DFT results

formula  symmetry  case  experiment  method  remark  magnetic moment per atom [Bohr magnetons per atom]
VPtSe3Te  Cm, no. 8  (100)-plane biaxial strain: +1%  -  HSE06+D3(BJ)  -  0.2
ZrWCoSi2  I-4m2, no. 119  (001)-plane biaxial strain: -1.5%  -  DFT-PBEsol  -  0.3
BaCoSeSO8  Cm, no. 8  uud state  -  DFT-r2SCAN  -  0.1
Pt4PdNi  Cmmm  -  -  DFT-PBEsol  -  0.2
Pd6CoAl2  Fmmm, no. 69  -  -  DFT-PBEsol  -  0.2
ScFeCr2O6  R3  -  -  DFT-PBEsol  not the ground state  1.0
tetragonal Sr2NiWO6  -  uniaxial strain ε = -2% along [001]  -  mBJ  -  0.2
Mn2P2O7  C2/m, no. 12  at the lattice parameters of Co2P2O7  -  DFT (LDA)  -  0.9
FeTi2Ga2  P4/mbm, no. 127  -  -  r2SCAN+SOC  -  0.2
Er3GaO  Pm-3m  -  -  DFT-HSE06  -  1.9
HfCrAl6  P4/mmm, no. 123  ferromagnetic alignment  -  SOGGA  -  0.2
AcFeO6Cl  P312, no. 149  -  -  rSCAN  -  0.2
Fe5Ni6Ge  C2/m  -  -  DFT-PBEsol  -  1.3
Sc6Ru4FeCo  P4/mmm, no. 123  uniaxial strain ε = +1% along [100]  -  DFT-PBEsol  -  0.1
Ni4Mn3Fe  I4/mmm, no. 139  -  -  DFT-PBEsol  -  2.0
HfTa2Fe3  P4/mmm, no. 123  at the lattice parameters of NbTa2Fe3  -  DFT-r2SCAN  -  0.3
CoAgCu2  P2/m  -  -  DFT-PBEsol  -  0.4
HoSH  P-6m2, no. 187  at the lattice parameters of HoSeH  -  DFT-PBEsol  -  1.3
V2CoNiSi2  P-4m2, no. 115  (001)-plane biaxial strain: +1%  -  AM05  doubtful  0.0
Fe9Se10  P-1, no. 2  -  -  DFT-HSE06  -  1.8
SrFe2Se6  P-31m, no. 162  external pressure of 1.5 GPa  -  vdW-DF2  doubtful: the cells may differ in a second way, such as a distortion that only some of them made, so their differences needn't come from the stated change  0.2
L10 FePt  P4/mmm  at 4 GPa  FePt (P4/mmm) at ambient pressure: net moment = 1.7 μB/atom  WC  -  1.6
MoAl2SbO8  Cmmm, no. 65  -  -  DFT-PBEsol  not the ground state  0.1
Mn2Co4AlGe  P4/mmm, no. 123  uniaxial strain ε = +1.5% along [001]  -  DFT-PBEsol  -  1.1
Fe3Pd5  Cmmm, no. 65  magnetic moments reversed on every other (100) plane  -  DFT-PBEsol  -  0.0
CrV2MoO6  R3, no. 146  (0001)-plane biaxial strain: -2.4%  -  AM05  -  0.1
VHf2NbO8  Cmm2, no. 35  -  -  DFT-PBEsol  -  0.2
Hf2FeIr2NiAl2  P-4m2, no. 115  -  -  r2SCAN+SOC  -  0.0
Rb2MoBr5I  I4mm, no. 107  -  -  DFT-HSE06  -  0.2
Ti2Co3Ni2Al3  P4mm, no. 99  external pressure of 6 GPa  -  DFT-r2SCAN  doubtful: the cells may be in different spin or electronic states, so their differences needn't come from the stated change  0.2
FePdNi  Ama2, no. 40  -  -  DFT-PBEsol  -  1.3
Ni2FeGaN  P4/mmm, no. 123  -  -  DFT (LDA)  -  0.4